DFT results

thorium hexaboride (ThB₆) [Pm3̄m], without spin polarization by DFT-r2SCAN -> formation energy per atom -0.53 eV/atom; vs expt.: ThB6 (cubic, Pm-3m): formation enthalpy -228 kJ/mol (298 K)
BaTaO2F3 [P4/nmm] by DFT-r2SCAN -> magnetization M 0.00 μB per atom
RbFe(SeO4)2 [P-3] by r²SCAN+U -> formation energy per atom -1.24 eV/atom
RbOH·H₂O [P2₁] by HSE06+D3 -> mean atomic volume 11.2 Å³/atom
rhombohedral K2Sn2O3 [R-3m] by DD-r²SCANH with spin-orbit coupling -> calculated band gap Eg 2.28 eV
V₄WO₁₃ [Pmm2], without spin polarization by DFT-r2SCAN -> mass density 4.26 g/cm3, cohesion energy 5.95 eV/atom
CuGe₂O₅(OH) [Pmn2₁] by r²SCAN+rVV10 -> formation energy per atom -1.42 eV/atom
Co₉P [P4/m], transition: Curie by PBE force theorem, Monte Carlo -> TC (magnetic force theorem) 956 K
SrRh₂P₂ [I4/mmm] by DFT-PBE -> mean atomic volume 18.6 Å³/atom
Ba₃Ge₂O₄Te₃ [R3m] by HSEsol -> calculated band gap Eg 2.38 eV; vs expt.: band gap 2.08 eV (trigonal)
SnPS3 [Pc] by DFT-PBE -> mass density 3.22 g/cm3, E_compound − E_competing phases -49 meV per atom, cohesion energy 3.53 eV/atom; vs expt.: density 3.56 g/cm³
NaTlPdF₆ [P3̄1c] by DFT-r2SCAN -> formation energy per atom -2.03 eV/atom
Rb₃Au₂Br [Cmmm] by DFT-r2SCAN -> formation energy per atom -0.86 eV/atom
CsPd3Pb5 [P6/mmm] by DFT-r2SCAN -> mass density 9.07 g/cm3, E_compound − E_competing phases 48 meV per atom, cohesion energy 3.27 eV/atom, D(EF) 0.85 per eV per atom
ScTi₂Co₄Sn [I4/mmm] by DFT-r2SCAN -> formation energy per atom -0.41 eV/atom
Bi₂OCl₂F₂ [C2/m] by r²SCAN+rVV10 -> formation energy per atom -1.84 eV/atom
RbTaS3 [P63mc] by DFT-HSE06 -> calculated lowest direct bandgap 0.96 eV
Tl₂BaPbSe₄ [I222] by r²SCAN+rVV10 -> mean atomic volume 28.8 Å³/atom
AgBaCuO₄ [C2/m] by DFT-r2SCAN -> mean atomic volume 16.4 Å³/atom
VCo₄Be₅ [P4/mmm] by DFT-r2SCAN -> calculated band gap Eg 0.00 eV
MoMn3B4 [Imm2] by DFT-r2SCAN -> formation energy per atom -0.46 eV/atom
stannite copper manganese tin sulfide by DFT-r2SCAN -> magnetization M 0.00 μB per atom; vs expt.: saturation moment per atom 0.5875 μB (in a saturating field, 1.4 K, vibrating-sample magnetometry)
Sr₂Fe₂O₅ [Fmmm] by r²SCAN+U -> magnetization M 0.00 μB per atom
Cu2(OH)3Cl [P21/m] by r²SCAN+rVV10 -> calculated lowest direct bandgap 1.23 eV